Simulation summary

rhombohedral TaSi₃Ge₄ [R3m] by PET-OMAD-S (machine-learned potential) -> formation enthalpy 0.3 eV/atom
cubic ZrIrCoAl [F-43m], +2.4% (001) biaxial strain, out-of-plane dimension fixed by SCAN -> net magnetization 0.2 μB/atom
monoclinic Ta₂NbS₆ [Cm] by r2SCAN+D3(BJ)-ATM+SOC -> mean density of states in a window of roughly ±0.4 eV centred on E_F 0.627 states/eV per atom
rhombohedral KNaBa₂Br₆ [R3], under biaxial strain of -1.5% in the (0001) plane by r2SCAN -> a 7.934 Å, length of lattice vector c 21.55 Å, density ρ 3.461 g cm⁻³, nearest-neighbor distance averaged over all atoms 3.061 Å, shortest Ba nearest-neighbour distance 3.182 Å, distance from Ba to its farthest first-shell neighbor 3.262 Å
tetragonal CsKRb₂Mg₄P₄ [I4mm] by r2SCAN -> mean atomic volume 27 Å³ per atom
tetragonal Rh₃Ga₂Al [P4/mmm] by r2SCAN -> C33 304.8 GPa, C44 97.40 GPa, Poisson's ratio from the Hill-averaged bulk and shear moduli 0.322, aggregate compressional wave velocity V_P 5.771 km/s, polycrystalline shear wave velocity 2.955 km/s, Θ_D (elastic) 414.8 K
CdHg4Zn3Te8 [R3m] by HISS+SOC -> theoretical bandgap energy 0.6 eV
rhombohedral SrCd₃In₆O₁₂Te [R3m] by DSH -> theoretical bandgap energy 2.8 eV
La2PtPdP2 [P-6m2] by HSE06 -> mean atomic volume 21 Å³ per atom
rhombohedral In₄GaPAs₄ [R3m], under biaxial strain of +1.5% in the (0001) plane by HISS -> theoretical direct band gap 0.845 eV, strain-induced change in total energy 5.402 meV per atom, ⟨σ_∥⟩ (tension positive) 2.146 GPa
rhombohedral Mg₂Pb₂S₃Se [R3m] by HSE06 -> mean atomic volume 29 Å³ per atom
rhombohedral MgLaCuAu [R3m] by PBEsol -> bulk modulus B 69 GPa
2H-SiC, +1.6% [1-100] uniaxial strain by PBEsol -> mean atomic volume 10 Å³ per atom [measured: unstrained SiC (P63mc): volume 10.34 Å³/atom (diffraction)]
tetragonal RhPdAs [P4/nmm] by LDA -> mean density of states in a window of roughly ±0.2 eV centred on E_F 0.141 states/eV per atom
orthorhombic Ti₄Ta₃VMn₂ [Amm2] by HSE06 (remark: doubtful: it relaxed to a cell whose proportions differ from the given one's by over 8%) -> formation enthalpy 0.3 eV/atom
HgP2 [P63/mmc] by rVV10 -> bulk modulus B 31 GPa
orthorhombic K₂CaCdBiSb [I2₁2₁2₁] by HSE06 -> mean atomic volume 36 Å³ per atom
monoclinic C₂H₂O₄ [P2₁/c], 2 GPa by HSE06+D3(BJ) -> theoretical direct band gap 5.221 eV
low-temperature orthorhombic NaCN [Pmmn] by PET-OMat-S (machine-learned potential) -> mean atomic volume 17 Å³ per atom
ScAg3As2O8 [C2/m], at 4 GPa by HSE06 -> theoretical direct band gap 2.925 eV
triclinic CuAgCdSnS₂Se₂ [P1] by AM05 -> formation enthalpy -0.3 eV/atom
monoclinic Ra₂SrWO₆ [C2/m] by r2SCAN -> mean atomic volume 16 Å³ per atom
trigonal Nb₂W₂RuC₅ [P3m1] by PET-OMat-S (machine-learned potential) -> mean atomic volume 11 Å³ per atom
trigonal Sn₂In₂STe₄ [P-3m1] by r2SCAN+rVV10 -> density ρ 6.212 g cm⁻³, nearest-neighbor distance averaged over all atoms 2.937 Å, a 4.278 Å, length of lattice vector c 17.03 Å, mean distance d_avg of the 6 nearest atoms from the In site 3.019 Å
trigonal Co₂AlSi₂ [P-3m1], under biaxial strain of -0.75% in the (10-10) plane by LDA -> theoretical bandgap energy 0.0 eV
monoclinic PtSi [C2/m] by GAM -> mean density of states in a window of roughly ±0.2 eV centred on E_F 0.300 states/eV per atom, Fermi velocity averaged over the Fermi surface 9.997 10⁵ m/s
monoclinic CaPb₄Se₃S₂ [Cm] by PBEsol -> lowest zone-centre optic mode frequency (negative when imaginary) 41.05 1/cm
cubic K₂SiCl₆ [Fm-3m] by PET-OMat-S (machine-learned potential) -> bulk modulus B 12 GPa
monoclinic LuSeO₃F [P2₁/m] by LC-ωPBE -> mean atomic volume 16 Å³ per atom
hexagonal La₂Zn₂I [P-6m2] by r2SCAN -> c-axis resistivity–mean free path product 15.98 10⁻¹⁶ Ω m²
monoclinic BaGa₂O₄ [P2₁] by r2SCAN+D4 -> directional harmonic mean hole mass ⟨1/m_h*⟩⁻¹ 1.536 mₑ
tetragonal Ti₃Al₅ [P4/mmm], keeping the Ti₃Pd₅ lattice by r2SCAN+SOC -> mean density of states in a window of roughly ±0.2 eV centred on E_F 1.061 states/eV per atom